{"formula": "ScLuSi2O7", "sg": "C2, no. 5", "xc": "DFT-r2SCAN", "a-axis lattice constant [Å]": 6.642, "unit-cell edge length b [Å]": 8.640, "c-axis lattice parameter [Å]": 4.694, "ρ_calc [g/cm³]": 4.894, "mean nearest-neighbour distance [Å]": 1.721, "β (conventional cell) [degrees]": 102.1}
{"formula": "monoclinic SnCu2S3", "xc": "DFT-r2SCAN", "a-axis lattice constant [Å]": 6.641, "unit-cell edge length b [Å]": 11.50, "c-axis lattice parameter [Å]": 6.663, "ρ_calc [g/cm³]": 4.741, "mean nearest-neighbour distance [Å]": 2.313, "β (conventional cell) [degrees]": 109.7, "experiment": "a = 6.653, b = 11.537, c = 6.665 Å (single crystal, single-crystal X-ray diffraction, on the paper's own axes), density = 4.708 g/cm³ (monoclinic, X-ray density)"}
{"formula": "AlB2-type HfB2", "case": "+3% uniaxial strain along [0001]", "xc": "DFT-PBEsol", "a-axis lattice constant [Å]": 3.109, "c-axis lattice parameter [Å]": 3.553, "ρ_calc [g/cm³]": 11.17, "mean nearest-neighbour distance [Å]": 2.039, "distance from boron to the closest atom in its first coordination shell [Å]": 1.795, "maximum first-shell bond length around boron [Å]": 1.795, "experiment": "unstrained HfB2 (AlB2 type, P6/mmm): density = 11.2 g/cm³ (X-ray density); unstrained HfB2 (ZrB2 type, hexagonal, P6/mmm): a = 3.141, c = 3.47 Å (X-ray diffraction)"}
{"formula": "MoTi2CN2", "sg": "P-3m1, no. 164", "case": "+2.4% uniaxial strain along [1-100]", "xc": "DFT-r2SCAN", "a-axis lattice constant [Å]": 3.067, "c-axis lattice parameter [Å]": 14.96, "ρ_calc [g/cm³]": 6.412, "mean nearest-neighbour distance [Å]": 2.126, "distance from nitrogen to the closest atom in its first coordination shell [Å]": 2.110, "maximum first-shell bond length around nitrogen [Å]": 2.269}